First-principles data

With HSE06, we obtain for AlB3N4 (P-43m) (shear strain of +1.12% between the [110] and [001] directions) a theoretical electronic band gap of 4.89 eV.
With BLYP, we obtain for AuInPd2Sn (P3m1) a volume of 21.6 A^3/atom.
Calculations on CuTaW2 (P4mm) with EAM (force field) (remark: doubtful: it relaxed to a cell whose proportions differ from the given one's by over 8%) yield a G_H of 96.27 GPa, an aggregate Young's modulus Y (VRH) of 250.2 GPa, a c11 of 323.8 GPa, a c12 of 156.7 GPa, a c13 of 159.5 GPa and a c33 of 279.5 GPa.
Calculations on cubic H2Ti (+2% (001) biaxial strain, out-of-plane dimension fixed) with AM05 yield a basal-plane ρλ of 11.50 10⁻¹⁶ Ω m² and a ρλ along the c-axis of 13.15 10⁻¹⁶ Ω m².
With PBEsol, we obtain for Li4BrCl3 (Pm-3m) a transverse acoustic velocity v_T in polycrystalline form of 2.937 km/s and a Debye temperature from elastic constants of 375.3 K.
Calculations on zincblende GaP (F-43m) (+1.5% equibiaxial strain in (001)) with PBE+rVV10L yield a theoretical electronic band gap of 1.33 eV. Measurements on GaP (F-43m) find a band gap of 2.24 eV (p-type).
Calculations on CuAu-ordered AlGaN2 (+1% (001) biaxial strain, out-of-plane dimension fixed) with HSE06@PBE yield a theoretical electronic band gap of 4.00 eV.
With PBE, we obtain for Au2InPd (P3m1) (remark: doubtful) an average Fermi velocity of 7.746 10⁵ m/s.
With GW (G0W0@PBE), we obtain for cubic SeZn (ε_[001] = +2%, uniaxial) a theoretical E_g^dir of 2.297 eV. In experiments on unstrained SeZn (zincblende, F-43m), the band gap is 2.67 eV.
Calculations on GaHSiSr (P3m1) with GW (G0W0@LDA) yield a theoretical E_g^dir of 1.635 eV.
With PBE, we obtain for wurtzite MgSe (P63mc) a harmonic mean of the directional hole effective masses of 0.504 m₀.
With PBEsol, we obtain for fcc Ir (Fm-3m) an average DOS within approximately ±0.2 eV of the Fermi level of 0.894 states/eV per atom, an average Fermi velocity of 8.023 10⁵ m/s, a G_H of 244.5 GPa, an aggregate Young's modulus Y (VRH) of 606.3 GPa, a c11 of 648.3 GPa and a c12 of 258.1 GPa. Experimentally, it has a shear modulus of 210 GPa (fcc, 293 K), a Young's modulus of 520 GPa (291 K), a C11 of 580 GPa (fcc, 298 K) and a C12 of 242 GPa (fcc, 298 K).
With MACE-MPA-0 (machine-learned potential), we obtain for AuGa2 (Fm-3m) (in the PtGa2 lattice) a longitudinal sound speed in the polycrystalline material of 3.723 km/s, a transverse acoustic velocity v_T in polycrystalline form of 1.115 km/s and a Debye temperature from elastic constants of 144.1 K. Experiment gives unstrained AuGa2 (fluorite, Fm-3m) a Debye temperature of 196 K.
With PBEsol, we obtain for K4CdSb2 (R-3m) a volume of 43.0 A^3/atom.
Calculations on hcp Zr (+1% equibiaxial strain in (0001)) with r2SCAN yield an average DOS within approximately ±0.2 eV of the Fermi level of 0.834 states/eV per atom, an average Fermi velocity of 3.473 10⁵ m/s, an unscreened plasma energy averaged over polarisation directions of 4.069 eV, an in-plane Drude plasma frequency of 3.988 eV, a free-carrier plasma energy in the c direction of 4.227 eV and a direction-averaged resistivity scaling figure of merit (ρ_0λ) of 14.44 10⁻¹⁶ Ω m².
With PBE0@PBE, we obtain for HfPtSi (F-43m) (+0.75% equibiaxial strain in (111)) a theoretical E_g^dir of 3.350 eV.
With PBEsol, we obtain for wurtzite BP (+2.4% equibiaxial strain in (11-20)) a Poisson's ratio (Hill) of 0.104, a longitudinal sound speed in the polycrystalline material of 11.00 km/s, a transverse acoustic velocity v_T in polycrystalline form of 7.318 km/s and a Debye temperature from elastic constants of 1039 K. When unstrained BP (F-43m) is measured, the Poisson's ratio is 0.19 and the Debye temperature is 985 K.
Calculations on C2HfSi (P3m1) with LDA yield a c13 of 140.5 GPa, a c33 of 246.4 GPa, a c44 of 46.03 GPa, a Poisson's ratio (Hill) of 0.341, a longitudinal sound speed in the polycrystalline material of 5.938 km/s and a transverse acoustic velocity v_T in polycrystalline form of 2.917 km/s.
With r2SCAN, we obtain for Na (Im-3m) a c44 of 6.25 GPa and a Poisson's ratio (Hill) of 0.334. Experimentally, it has a C44 of 4.31 GPa (single crystal, 300 K) and a Poisson's ratio of 0.315 (bcc, 90 K).
With PET-MAD-S 1.6 (machine-learned potential), we obtain for Ca3Cl3Sb (Pm-3m) a G_H of 23.50 GPa, an aggregate Young's modulus Y (VRH) of 57.20 GPa, a c11 of 79.86 GPa, a c12 of 10.58 GPa, a c44 of 18.04 GPa and a Poisson's ratio (Hill) of 0.217.
Calculations on CNb (P-6m2) (in the WC lattice) with r2SCAN yield a room-temperature resistivity of 45.2 μΩ·cm. Measurements on unstrained CNb (cubic, Fm-3m) find a resistivity of 51 μΩ cm.
With PBEsol, we obtain for 3R-AlCuO2 (ε_[11-20] = -0.75%, uniaxial) a length of lattice vector c of 16.94 angstrom, a theoretical density of 5.149 g cm⁻³, an average nearest-neighbor distance ⟨d_NN⟩ of 1.868 angstrom, a shortest Al nearest-neighbour distance of 1.902 angstrom, a maximum distance from Al to its first-shell neighbors of 1.911 angstrom and a strain averaged over the two transverse directions of 0.128 %. Measurements on unstrained AlCuO2 (CsCl2I type, R-3m) find a = 2.87, c = 16.98 Å. Measurements on unstrained AlCuO2 (delafossite, R-3m) find a density of 5.06 g/cm³.
With PBEsol, we obtain for cubic Laves phase Al2La (Fd-3m) a theoretical density of 4.893 g cm⁻³, an average nearest-neighbor distance ⟨d_NN⟩ of 3.014 angstrom, an a-axis length of 8.060 angstrom and an Al-site bond length averaged over the 6 nearest neighbours of 2.850 angstrom. When Al2La (Fd-3m) is measured, the density is 4.74 g/cm³ (X-ray density) and a = 8.16 Å (C15 (Cu2Mg type)).
With PBEsol, we obtain for Rh3Ru (Pm-3m) a B_0 of 310 GPa.